| crystal | space group | case | theory | remark | result | observed |
|---|---|---|---|---|---|---|
| tetragonal BaCuAs | I41md | - | DFT (PBEsol) | - | a-axis lattice constant 4.402 Å; lattice parameter c 14.82 Å; crystal density 6.377 g/cc; ⟨dNN⟩ 2.750 Å | - |
| UCu2Si2 | P4/nmm | +2% biaxial strain in the (100) plane | DFT (PBEsol) | - | density of electronic states g(E) within roughly 0.2 eV on either side of the Fermi level 1.576 states/eV per atom; spin polarization near the Fermi level 79.56 %; maximum spin magnetic moment on a single atom 1.933 μ_B; elastic strain energy 7.507 meV/atom; direction-averaged in-plane stress σip (positive for tension) 3.769 GPa | unstrained UCu2Si2 (I4/mmm): ordered moment = 2 μB (for U, neutron powder diffraction) |
| monoclinic ordered PtS1.25Te0.75 | Pm | +1.5% shear strain between [100] and [010] | MS0 | - | density of electronic states g(E) within roughly 0.4 eV on either side of the Fermi level 0.222 states/eV per atom | - |
| InGa3SbAs3 | P1 | - | LC-ωPBE | - | calculated Eg (direct) 5.044 eV | - |
| tetragonal MgZrIn | P4/nmm | - | DFT (r2SCAN) | - | crystal density 5.634 g/cc; ⟨dNN⟩ 3.114 Å; a-axis lattice constant 3.114 Å; lattice parameter c 14.00 Å; average distance from the In site to its 12 nearest neighbors 3.178 Å | - |
| monoclinic Ga4Al2AsSb5 | C2 | - | hybrid DFT (HSE06) | - | cell volume per atom 27.9 Å^3/atom | - |
| rhombohedral Y2Cu3Al | R-3m | - | DFT (PBEsol) | - | density of electronic states g(E) within roughly 0.4 eV on either side of the Fermi level 0.626 states/eV per atom | - |
| AuAg | I41/amd | started as Fddd | BEEF-vdW | - | C13 87.43 GPa; C33 112.5 GPa; C44 37.86 GPa; energy relative to the I41/amd phase 0.000 meV/atom; Hill-averaged Poisson ratio 0.381; vL (polycrystal) 3.063 km s⁻¹ | - |
| tetragonal Y2VAsO8 | I-4 | - | HSE06+BSE | - | lowest direct exciton binding energy 1.673 eV; reflectivity at 589 nm 11.93 %; index of refraction at 589 nm 2.055 | - |
| In4B2P5Sb | P3m1 | on the lattice of Ga4B2P5Sb | hybrid DFT (HSE06) | - | calculated band-gap energy 0.00 eV | - |
| tetragonal Ba3Mn2S6 | I4/mmm | spins ferromagnetic | DFT (r2SCAN) | - | magnetic moment 0.74 Bohr magnetons per atom | - |
| AuCu3-type USn3 | - | - | DFT (PBEsol) | not the ground state; doubtful | spin polarization near the Fermi level 47.90 %; maximum spin magnetic moment on a single atom 1.235 μ_B | - |
| tetragonal Co2CuAl4 | I4/mmm | - | DFT (LDA) | - | density of electronic states g(E) within roughly 0.2 eV on either side of the Fermi level 0.772 states/eV per atom | - |
| orthorhombic SrCa2MoN4 | Pmn21 | - | DD-r2SCANH | - | calculated band-gap energy 4.24 eV | - |
| cubic CuScF4 | P-43m | at 4 GPa | DFT (PBEsol) | - | cell volume per atom 14.7 Å^3/atom | - |
| orthorhombic Mg4SSe2Te | Ama2 | - | evGW@r2SCAN | - | optical transition energy (median) 8.001 eV | - |
| tetragonal Zr2Ag | I4/mmm | - | SCAN | - | density of electronic states g(E) within roughly 0.2 eV on either side of the Fermi level 0.529 states/eV per atom; mean Fermi speed 4.330 10⁵ m/s | - |
| cubic CrRuFeGa | F-43m | - | DFT (PBEsol) | - | magnetic moment 0.26 Bohr magnetons per atom | - |
| orthorhombic Lu3In5 | Cmmm | - | MACE-MPA-0 (machine-learned potential) | without LO-TO splitting | ω_max(Γ) 121 cm^-1 | - |
| tetragonal SrPt2SbGe | P4/nmm | - | hybrid DFT (HSE06) | - | density of electronic states g(E) within roughly 0.2 eV on either side of the Fermi level 0.387 states/eV per atom | - |
| monoclinic Hf2CoAl4 | Cm | - | hybrid DFT (HSE06) | - | density of electronic states g(E) within roughly 0.2 eV on either side of the Fermi level 0.432 states/eV per atom | - |
| tetragonal elemental fluorine (F) | I4/m | - | HSE06+D3 | doubtful: two programs disagree under rev-vdW-DF2 | a-axis lattice constant 9.493 Å; lattice parameter c 3.123 Å | - |
| Ga8P3Sb5 | P3m1 | - | PET-OMAD-S (machine-learned potential) | - | cell volume per atom 25.2 Å^3/atom | - |
| orthorhombic SrMnNiGe2 | F222 | F222 order | DFT (r2SCAN) | - | formation energy from the elements -0.47 eV atom⁻¹ | - |
| orthorhombic V5Si | Cmmm | - | DFT (r2SCAN) | - | a-axis lattice constant 4.079 Å; b-axis lattice constant 12.29 Å; lattice parameter c 3.125 Å; crystal density 5.995 g/cc; ⟨dNN⟩ 2.539 Å; shortest Si nearest-neighbour distance 2.569 Å | - |
| trigonal Ni3Ag6Sn2Bi | P3m1 | - | hybrid DFT (HSE06) | - | calculated band-gap energy 0.00 eV | - |
| tetragonal Ta4Ir | I4/m | - | DFT (r2SCAN) | - | crystal density 17.79 g/cc; ⟨dNN⟩ 2.798 Å; a-axis lattice constant 7.175 Å; lattice parameter c 3.321 Å; average distance from the Ir site to its 14 nearest neighbors 2.994 Å | - |
| CuZnF5 | C2/m | - | SevenNet-0 (machine-learned potential) | - | lowest ω_opt(Γ) (< 0 if imaginary) -30.33 cm^-1 | - |
| tetragonal MoMnNi2 | I4/mmm | - | DFT (r2SCAN) | doubtful | formation energy from the elements -0.02 eV atom⁻¹ | - |
| CoNiAl2 | Pmma | - | DFT (r2SCAN) | - | cell volume per atom 11.5 Å^3/atom | - |
| rhombohedral HfWCSi | R3m | - | DFT (r2SCAN) | - | crystal density 11.74 g/cc; ⟨dNN⟩ 2.290 Å; a-axis lattice constant 3.244 Å; lattice parameter c 18.74 Å; average distance from the W site to its 3 nearest neighbors 2.161 Å | - |
| tetragonal HfPd9Sn2 | P4/mmm | - | DFT (LDA) | - | cell volume per atom 15.2 Å^3/atom | - |